compound & space group & case & functional & remark & result & observed \\
\hline
In$_{2}$ZnCu$_{2}$Se$_{2}$S$_{3}$ & Cm & - & DFT (r2SCAN) & doubtful: the gap is so narrow that the bands may be inverted & electron effective mass m* 0.08 m0 & - \\
LaAgZn2 & Fm-3m & - & HSEsol+SOC & - & electronic density of states near the Fermi level (within about 0.2 eV) 0.326 states/eV per atom; average v$_{F}$ 4.839 10⁵ m/s & - \\
NiIrTa & P6$_{3}$/mmc & - & DFT-PBEsol & - & atomic volume 13.8 Å3/atom & - \\
SnPbBa$_{2}$O$_{6}$ & C2/m & - & DFT-PBEsol & doubtful & total (electronic + ionic) dielectric constant 24.0 & - \\
HgRuMo & I4mm & - & DFT-PBEsol & - & bulk modulus K 174 GPa & - \\
CrAu$_{2}$O$_{2}$ & P-3m1 & on the lattice of Ag2CrO2 & PBEsol+U & - & degree of spin polarisation around E$_{F}$ 80.54 %; largest local spin magnetic moment μ$_{spin}$ 2.824 μ_B & - \\
1T-HfS$_{2}$ & P-3m1 & +3.6% uniaxial strain along [1-100], other dimensions held & r2SCAN+D3(BJ) & - & strain energy per atom 12.86 meV/atom; uniaxial tensile stress (negative in compression) 5.161 GPa & - \\
HfK$_{2}$Cl$_{2}$I$_{4}$ & C2/m & +1.2% uniaxial strain along [001] & DFT-PBEsol & - & strain energy per atom 0.313 meV/atom; uniaxial tensile stress (negative in compression) 0.228 GPa & - \\
ordered Zn$_{0.25}$Cd$_{0.75}$Se & P-43m & - & SCAN+rVV10 & doubtful: it includes the strain energy of another functional's geometry & formation energy per atom -0.68 eV atom⁻¹ & - \\
Pd$_{2}$TiCa & P4/mmm & - & DFT (r2SCAN) & - & electronic density of states near the Fermi level (within about 0.2 eV) 0.701 states/eV per atom; direction-averaged Drude plasma frequency 4.201 eV; in-plane Drude plasma frequency 4.679 eV; Drude ħω_p (c-axis component) 3.027 eV; orientationally averaged ρλ figure of merit 12.60 10⁻¹⁶ Ω m²; ρ$_{0λ}$ within the basal plane 10.85 10⁻¹⁶ Ω m² & - \\
TiTeSe2S2 & P-1 & - & r2SCAN+D3(BJ) & - & maximum distance from S to its first-shell neighbors 2.634 Å & - \\
BSF & Amm2 & - & PET-MAD-S 1.6+D3(BJ) (machine-learned potential) & - & atomic volume 17.6 Å3/atom & - \\
ordered In$_{0.8}$Al$_{0.2}$Sb & R3m & - & MACE-MPA-0 (machine-learned potential) & - & min. optical phonon freq. at Γ (imag. as negative) 25.31 cm^-1 & - \\
PdCs$_{2}$Cl$_{6}$ & Fm-3m & - & DFT-PBEsol & - & Hill-averaged Poisson ratio 0.262; polycrystalline P-wave velocity 2.366 km s⁻¹; transverse sound velocity v$_{t}$ of the polycrystalline aggregate 1.345 km s⁻¹; θ$_{D}$^el 144.5 K & - \\
SnWSSe$_{3}$ & Pmn2$_{1}$ & - & r2SCAN+rVV10 & - & atomic volume 23.2 Å3/atom & - \\
AuLiH$_{2}$ & R-3m & - & SCAN & - & electron effective mass m* 0.09 m0 & - \\
H & I4/mmm & at 2 GPa & HSE06+BSE & - & E$_{b}$^exc of the direct-exciton ground state 2.421 eV; E$_{opt}$ (first bright exciton) 7.971 eV; refractive index at 589 nm including excitonic effects 1.521 & H2 (P63/mmc) at ambient pressure: refractive index = 1.13 (at 514 nm, 4.4 K) \\
AlAgSTe & I2$_{1}$2$_{1}$2$_{1}$ & - & hybrid DFT (HSE06) & - & computed lowest direct band-gap energy E$_{dir}$ 2.117 eV & - \\
In$_{2}$Al$_{3}$As$_{3}$Bi$_{2}$ & Imm2 & - & DFT-PBEsol & without LO-TO splitting & highest-frequency Γ mode without LO–TO splitting 332 cm^-1 & - \\
AlInCu$_{2}$O$_{4}$ & C2/m & - & r2SCAN+rVV10 & - & computed lowest direct band-gap energy E$_{dir}$ 1.523 eV & - \\
Ruddlesden-Popper SnBa$_{2}$O$_{4}$ & I4/mmm & +1% uniaxial strain along [001] & DD-RSH-CAM & - & computed lowest direct band-gap energy E$_{dir}$ 5.882 eV & - \\
Mg$_{2}$CaPAs & P3m1 & - & DFT-PBEsol & - & electron effective mass m* 0.38 m0 & - \\
InPdIrHf & F-43m & - & AM05 & - & electronic density of states near the Fermi level (within about 0.2 eV) 0.571 states/eV per atom; average v$_{F}$ 4.815 10⁵ m/s & - \\
Sn$_{5}$S$_{2}$Se$_{2}$Te & R3m & -1.2% biaxial strain in the (10-10) plane & DFT (r2SCAN) & - & c lattice constant 53.01 Å & - \\
TaPt2SeS4Te & Cm & - & DFT (LDA) & - & electronic density of states near the Fermi level (within about 0.4 eV) 0.292 states/eV per atom & - \\
GaPtSrBa & R3m & - & WC & - & formation energy per atom -0.64 eV atom⁻¹ & - \\
HgMgZnS2Se & Pm & - & mBJ & - & electron effective mass m* 0.21 m0 & - \\
Rb2LaBiS4 & P2/m & - & vdW-DF3-opt1 & - & formation energy per atom -1.50 eV atom⁻¹ & - \\
Bi3FeO & Pm-3m & on the lattice of Bi3GaO & DFT (r2SCAN) & - & nearest-neighbor distance averaged over all atoms 2.689 Å; mean bond length between the Fe site and its 12 nearest neighbours 3.511 Å & - \\
AlAgPd$_{2}$ & P4/mmm & - & DFT (LDA) & - & electronic density of states near the Fermi level (within about 0.2 eV) 0.301 states/eV per atom; average v$_{F}$ 8.698 10⁵ m/s & - \\
Ti3Ag & Pm-3n & -2% biaxial strain in the (001) plane & DFT (r2SCAN) & - & atomic volume 16.3 Å3/atom & unstrained Ti3Ag (P4/mmm): volume = 17.31 Å³/atom (diffraction) \\
Al$_{2}$B$_{2}$SbAs$_{3}$ & Cm & - & DFT (r2SCAN) & - & D$_{calc}$ 4.508 g/cm3; nearest-neighbor distance averaged over all atoms 2.226 Å; a-axis lattice constant 13.97 Å; lattice parameter b 3.729 Å; c lattice constant 6.661 Å; lattice parameter β (conventional cell) 116.4 ° & - \\